hexagonal diamond Si in P63/mmc, +3% biaxial strain in the (0001) plane by optB86b-vdW → V/N 21.3 A^3/atom; vs experiment: unstrained Si (Fd-3m): volume 20.02 Å³/atom (298 K, diffraction)
LuGa3 in Pm-3m by DFT (PBE) → C44 38.69 GPa, ν_H 0.273, aggregate compressional wave velocity V_P 3.758 km s⁻¹, isotropic aggregate V_S 2.099 km s⁻¹, θ_D^el 261.8 K; vs experiment: Debye temperature 187 K (AuCu3 type, single crystal, Bloch-Grüneisen fit to resistivity)
MoRuPt4Si6 in Pm, +1.12% shear strain between [010] and [001] by PET-OMat-S (machine-learned potential) → strain energy 0.628 meV atom⁻¹, shear stress component 1.216 GPa
Ga2S2Se in P-3m1, at 2 GPa by PBE+D3(BJ) → density of states N(E) averaged over approximately E_F ± 0.2 eV 0.412 states/eV per atom
PrO2 in Fm-3m by DFT (PBE) → lattice parameter along the a axis 5.721 Å, volumetric mass density 6.135 g/cc, ⟨d_NN⟩ 2.477 Å; vs experiment: a = 5.393 Å (fluorite, powder, diffraction)
rock-salt VC, at 20 GPa by MS2 (remark: without LO-TO splitting) → maximum zone-center phonon frequency (no LO-TO splitting) 646 cm⁻¹
ordered Ge0.5Si0.5O2 in Cmmm, +1.6% biaxial strain in the (001) plane by vdW-DF2 → strain energy 4.537 meV atom⁻¹, average in-plane stress (σ_xx + σ_yy)/2 (tensile > 0) 4.424 GPa
Li2BiNbO6 in R-3, on the lattice of Li2TaNbO6 by DFT (PBE) (remark: doubtful) → hole conductivity effective mass (directional harmonic mean) 1.992 mₑ